PBE gives InGaO₃ in R3̄, no. 148 (remark: without LO-TO splitting) a top zone-centre optical mode of 610 1/cm.

PBE predicts that ordered In₀.₅Sc₀.₅N in P3m1, no. 156 (remark: without LO-TO splitting) has a top zone-centre optical mode of 550 1/cm.

PBE gives fluorite-type CoSi2 in Fm-3m (+2.4% uniaxial strain along [111]) (remark: without LO-TO splitting) a top zone-centre optical mode of 330 1/cm.

PBE gives CuGaSi in P4/nmm, no. 129 (remark: without LO-TO splitting) a top zone-centre optical mode of 297 1/cm.

MS2 predicts that B2 W₀.₅Mo₀.₅ (remark: without LO-TO splitting) has a top zone-centre optical mode of 192 1/cm.

PET-OMAD-S (machine-learned potential) predicts that copper aluminium ditelluride in P3m1, no. 156 (-3% biaxial strain in the (0001) plane) (remark: without LO-TO splitting) has a top zone-centre optical mode of 381 1/cm.

PBE predicts that AgAl in Pmmn (remark: without LO-TO splitting) has a top zone-centre optical mode of 278 1/cm.

PBEsol predicts that a two-dimensional (2D) nanosheet of molybdenum(IV) telluride (+1.6% uniaxial strain in its plane, at right angles to a shortest lattice vector) (remark: without LO-TO splitting) has a top zone-centre optical mode of 294 1/cm.

SevenNet-l3i5 (machine-learned potential) gives Sr2SbCl in P4/mmm (remark: without LO-TO splitting) a top zone-centre optical mode of 185 1/cm.

PET-OMat-S (machine-learned potential) predicts that tungsten hemicarbide in Pbcn, no. 60 (-1.6% uniaxial strain along [001]) (remark: without LO-TO splitting) has a top zone-centre optical mode of 720 1/cm.

PET-MAD-S 1.6 (machine-learned potential) gives cinnabar mercury(II) telluride (+1.5% biaxial strain in the (0001) plane) (remark: without LO-TO splitting) a top zone-centre optical mode of 182 1/cm. When HgTe (zinc blende, F-43m) is measured, the highest zone-centre phonon is 116 cm⁻¹ (film, 1.5 K, resonant Raman scattering).

PET-OMat-S+D3(BJ) (machine-learned potential) gives GaAlNP in P3m1, no. 156 (-2% biaxial strain in the (0001) plane) (remark: without LO-TO splitting) a top zone-centre optical mode of 681 1/cm.

PET-OMat-S (machine-learned potential) predicts that Mn2FePdNi12 in Pmmm (remark: without LO-TO splitting) has a top zone-centre optical mode of 281 1/cm.

rev-vdW-DF2 gives α-plumbous oxide (remark: without LO-TO splitting) a top zone-centre optical mode of 396 1/cm.

r2SCAN gives wurtzite SiGe in P63mc (-2% uniaxial strain along [1-100]) (remark: without LO-TO splitting) a top zone-centre optical mode of 421 1/cm. In experiments on Si0.5Ge0.5 (diamond-type random alloy, Fd-3m), the highest zone-centre phonon is 490 cm⁻¹ (film, 300 K, Raman scattering).

PBE predicts that tetragonal germanium(IV) oxide (started as rutile) (remark: without LO-TO splitting) has a top zone-centre optical mode of 786 1/cm. In experiments on it, the highest zone-centre phonon is 870 cm⁻¹ (rutile, single crystal, B2g, Raman).